Calculated properties

We ran LDA on TlIn2 (space group P6/mmm) and found that its mean density of states in a window of roughly ±0.2 eV centred on EF is 0.495 states/eV per atom and its mean Fermi velocity ⟨vF⟩ is 9.972 10⁵ m/s.

We ran PBE+D3(BJ) on ordered RuCl1.5Br1.5 (space group Pm) ((001) plane strained biaxially by -0.5%) and found that its cell volume per atom is 24.3 Å^3/atom.

When WZ aluminium arsenide (ε_biax = +3% in the (0001) plane, all other strains zero) is calculated with PBEsol, the elastic strain energy is 21.27 meV atom⁻¹ and the average in-plane stress (tensile positive) is 4.700 GPa.

We ran PET-OMat-S (machine-learned potential) on LaTiGa4 (space group P6/mmm) and found that its lowest optical phonon frequency at Γ (imaginary shown as negative) is 21.55 1/cm.

When vanadium(IV) oxide (space group I4/mmm) ((100) plane strained biaxially by +0.5%) is calculated with PBEsol, the cell volume per atom is 23.1 Å^3/atom. In experiments on unstrained VO2 (P21/c), the volume is 9.84 Å³/atom (diffraction).

When NbFeCo3Cu3 (space group P-4m2) (uniaxial strain ε = -2.4% along [001]) is calculated with PBEsol, the length of lattice vector a is 3.611 Å, the unit-cell edge length c is 7.031 Å, the volumetric mass density is 9.347 g/cm³, the mean distance to the closest neighbouring atom is 2.488 Å, the shortest Nb–X distance (X in the first shell) is 2.554 Å and the maximum distance from Nb to its first-shell neighbors is 2.581 Å.

We ran r2SCAN+rVV10 on α-SnO (space group P4/nmm) (+1.5% biaxial strain in the (001) plane, other dimensions held) and found that its lowest optical phonon frequency at Γ (imaginary shown as negative) is 111.6 1/cm.

We ran PBE on PbTiSb2 (space group R3m) (-3.6% uniaxial strain along [0001], other dimensions held) (remark: without LO-TO splitting) and found that its highest phonon wavenumber at q = 0 (without LO–TO splitting) is 250 1/cm.

When ordered Ba0.5Ca0.5HfO3 (space group Imm2) is calculated with WC (remark: doubtful: it includes the strain energy of another functional's geometry), the E_form is -3.39 eV per atom.

When BaFe2S4 (space group I4/m) (-0.5% uniaxial strain along [001]) is calculated with LDA, the elastic strain energy is 0.338 meV atom⁻¹ and the longitudinal stress in uniaxial tension (+) or compression (−) is -1.006 GPa.

We ran GFN1-xTB (tight binding) on Ag3AuCl4 (space group P-43m) (remark: without LO-TO splitting) and found that its highest phonon wavenumber at q = 0 (without LO–TO splitting) is 231 1/cm.

When SrFe2HfO6 (space group R3) ((0001) plane strained biaxially by +2%) is calculated with optB88-vdW (remark: doubtful), the electron effective mass m* is 4.71 m0.

We ran PBE on BaNiSTe (space group Pmm2) (under 4 GPa) and found that its computed bandgap energy is 0.00 eV.

When Sr2CP2Cl2 (space group C2/m) ((001) plane strained biaxially by -3%) is calculated with PBE (remark: without LO-TO splitting), the highest phonon wavenumber at q = 0 (without LO–TO splitting) is 1288 1/cm.

When IrPtGeSi (space group Pm) ((001) plane strained biaxially by +1.5%) is calculated with PBE, the mean density of states in a window of roughly ±0.2 eV centred on EF is 0.170 states/eV per atom, the elastic strain energy is 6.207 meV atom⁻¹ and the average in-plane stress (tensile positive) is 4.205 GPa.

We ran WC on Ag2AuAsCl6 (space group Fm-3m) and found that its mean density of states in a window of roughly ±0.2 eV centred on EF is 0.125 states/eV per atom.